{"compound": "tetragonal Cu2AgNi2", "space_group": "I4mm", "method": "PET-OMat-S (machine-learned potential)", "K_0 [GPa]": 144}
{"compound": "Ba2PtCu", "space_group": "P21/m", "method": "hybrid DFT (HSE06)", "remark": "without LO-TO splitting", "top zone-centre optical mode [cm⁻¹]": 121}
{"compound": "Co", "space_group": "Pm-3n", "method": "DFT (LDA)", "magnetic moment [μ_B/atom]": 1.6, "experiment": "Co (P63/mmc): saturation moment per atom = 1.72 μB (single crystal, Magnetization curves down to 2.4 K)"}
{"compound": "Ti2WAl", "space_group": "P4/mmm", "method": "DFT-PBEsol", "elastic Debye temperature θ_D [K]": 413.6}
{"compound": "orthorhombic NiZrSi3", "space_group": "Cmmm", "method": "PET-OMat-S (machine-learned potential)", "lowest Γ-point phonon frequency excluding acoustic modes (imaginary reported as negative) [cm⁻¹]": 69.72}
{"compound": "cubic silicon disulfide", "space_group": "Fd-3m", "method": "HSEsol", "computed energy gap [eV]": 0.0}
{"compound": "trigonal Zn2LaSrSi2", "space_group": "P-3m1", "system": "under biaxial strain of +1.5% in the (0001) plane", "method": "DFT-PBEsol", "density of states within about 0.2 eV of the Fermi energy [states/eV per atom]": 0.425, "E(ε) − E(0) [meV/atom]": 4.557, "half-trace of the in-plane stress tensor (compression negative) [GPa]": 2.234}
{"compound": "rock-salt mercuric oxide", "system": "P = 16 GPa", "method": "MS1", "density of states within about 0.2 eV of the Fermi energy [states/eV per atom]": 0.350, "average v_F [10⁵ m/s]": 3.429}
{"compound": "rhombohedral CIn4Cl6O", "space_group": "R3m", "method": "r²SCAN+rVV10", "computed energy gap [eV]": 2.4}
{"compound": "orthorhombic Na4C4P3N", "space_group": "Pmm2", "method": "hybrid DFT (HSE06)", "computed energy gap [eV]": 3.1}
{"compound": "rhombohedral SnRh", "space_group": "R-3m", "method": "DFT (r2SCAN)", "atomic volume [Å³ per atom]": 18, "experiment": "SnRh (P213): volume = 16.90 Å³/atom (diffraction)"}
{"compound": "tetragonal tin dioxide", "space_group": "I4/m", "system": "[100]–[001] shear strain: +3.38%", "method": "GW (G₀W₀@r²SCAN)", "computed smallest direct gap [eV]": 3.991, "experiment": "SnO2 (P42/mnm): band gap = 3.6 eV (n-type)"}